First-principles data

## Cu2CdSiS3Se (Cm), As substituting for S (site 1 of 2), 1 in 12
r2SCAN meta-GGA results
lattice parameter a: 7.869 Å
lattice parameter b: 7.793 Å
unit cell dimension c: 6.527 Å
doped-site bond distance d_avg, averaged over the 4 nearest neighbours: 2.380 Å
relative change in volume per atom: 1.100 %

## Hf3O8Zr (I-42m), niobium incorporated on the hafnium sublattice (NbHf) (site 2 of 2), 1 in 12
r2SCAN meta-GGA results
lattice parameter a: 5.067 Å
unit cell dimension c: 10.41 Å
doped-site bond distance d_avg, averaged over the 4 nearest neighbours: 2.003 Å
relative change in volume per atom: -0.133 %

## Co2Fe3Mn3Ni2 (P4mm)
DFT (PBEsol) results
remark: doubtful
lattice parameter a: 2.431 Å
unit cell dimension c: 17.56 Å

## gold oxychloride (R-3)
HSE06 hybrid DFT results
lattice parameter a: 13.73 Å
unit cell dimension c: 6.483 Å
observed: a = 13.624, c = 6.376 Å (diffraction)

## MgCdGe2P4 (I-4), Si substituting for P, 1 in 16
r2SCAN meta-GGA results
lattice parameter a: 5.774 Å
unit cell dimension c: 10.75 Å
doped-site bond distance d_avg, averaged over the 4 nearest neighbours: 2.507 Å
relative change in volume per atom: 0.703 %

## Al2CS (I-42d), arsenic incorporated on the sulfur sublattice (AsS), 1 in 10
r2SCAN meta-GGA results
lattice parameter a: 5.047 Å
unit cell dimension c: 9.653 Å
doped-site bond distance d_avg, averaged over the 4 nearest neighbours: 2.443 Å
relative change in volume per atom: 1.003 %

## cubic titanium trialuminide, vanadium incorporated on the titanium sublattice, 1 in 8
r2SCAN meta-GGA results
lattice parameter a: 3.946 Å
doped-site bond distance d_avg, averaged over the 12 nearest neighbours: 2.771 Å
relative change in volume per atom: -0.780 %

## AlLuMgO4 (R3m)
r2SCAN meta-GGA results
lattice parameter a: 3.350 Å
unit cell dimension c: 24.75 Å

## Ag2Co5Ni3 (P3m1), cadmium incorporated on the silver sublattice (CdAg) (next to 6 Ag, 3 Co and 3 Ni), 12.5% Cd
DFT (PBEsol) results
lattice parameter a: 2.562 Å
unit cell dimension c: 20.81 Å
doped-site bond distance d_avg, averaged over the 12 nearest neighbours: 2.657 Å
relative change in volume per atom: 0.354 %

## Mg2Sc6O (Fm-3m)
r2SCAN meta-GGA results
lattice parameter a: 9.096 Å

## PtCu3 (Pm-3m), Cd substituting for Cu, 1 in 24
r2SCAN meta-GGA results
lattice parameter a: 3.706 Å
doped-site bond distance d_avg, averaged over the 12 nearest neighbours: 2.688 Å
relative change in volume per atom: 1.901 %

## AlClH4Na2O4 (P4/nmm)
r2SCAN meta-GGA results
lattice parameter a: 7.509 Å
unit cell dimension c: 4.999 Å
observed: a = 7.541, c = 5.059 Å (single crystal, single-crystal X-ray diffraction)

## Cd3MgSeTe3 (Amm2), chlorine incorporated on the selenium sublattice (ClSe), 1 in 4
r2SCAN meta-GGA results
lattice parameter a: 4.595 Å
lattice parameter b: 9.109 Å
unit cell dimension c: 12.86 Å
doped-site bond distance d_avg, averaged over the 4 nearest neighbours: 2.848 Å
relative change in volume per atom: 1.383 %

## Cs2WSBr5 (I4mm), As substituting for S, 1 in 4
r2SCAN meta-GGA results
lattice parameter a: 7.580 Å
unit cell dimension c: 10.84 Å
mean dopant–nearest-neighbour distance: 2.235 Å
relative change in volume per atom: 0.538 %

## CaPt3PdB (P6/mmm), Cu substituting for Pd, 1 in 6
r2SCAN meta-GGA results
lattice parameter a: 5.453 Å
unit cell dimension c: 7.504 Å
doped-site bond distance d_avg, averaged over the 6 nearest neighbours: 2.694 Å
relative change in volume per atom: -0.546 %

## CrVP2O8F2 (P-1)
DFT (PBEsol) results
lattice parameter a: 5.068 Å
lattice parameter b: 5.123 Å
unit cell dimension c: 7.191 Å

## AsGaIn2P2 (I-4m2), magnesium incorporated on the gallium sublattice (MgGa), 1 in 5
r2SCAN meta-GGA results
lattice parameter a: 4.133 Å
unit cell dimension c: 17.52 Å
doped-site bond distance d_avg, averaged over the 4 nearest neighbours: 2.557 Å
relative change in volume per atom: 1.087 %

## HfSe6TaZr (P3m1)
r2SCAN+D3(BJ) results
lattice parameter a: 3.675 Å
unit cell dimension c: 18.60 Å

## Se4VZr (P2/m)
r2SCAN+D3(BJ) results
lattice parameter a: 6.055 Å
lattice parameter b: 3.604 Å
unit cell dimension c: 6.252 Å
cell angle beta (conventional cell): 90.15 °

## RhSbSe (P213)
r2SCAN meta-GGA results
lattice parameter a: 6.224 Å
observed: a = 6.176 Å (pyrite type, 298 K, ordered)

## AgZr3 (Pm-3n), cadmium incorporated on the silver sublattice (CdAg), 1 in 8
r2SCAN meta-GGA results
lattice parameter a: 5.555 Å
doped-site bond distance d_avg, averaged over the 12 nearest neighbours: 3.126 Å
relative change in volume per atom: 0.426 %

## TiNbAlC (P-3m1)
r2SCAN meta-GGA results
lattice parameter a: 3.078 Å
unit cell dimension c: 13.86 Å

## CFLaN2 (Cmcm)
HSE06 hybrid DFT results
lattice parameter a: 3.867 Å
lattice parameter b: 8.766 Å
unit cell dimension c: 7.823 Å

## Sc3NiAu2 (P-3m1)
r2SCAN meta-GGA results
lattice parameter a: 4.679 Å
unit cell dimension c: 11.56 Å